Calculated properties

Crystal & Space group & observed & Method & Volume [Å³/atom] \\
\hline
Ag2VPO6 & C2/m, No. 12 & volume = 12.33 Å³/atom (diffraction) & PBEsol & 12.2 \\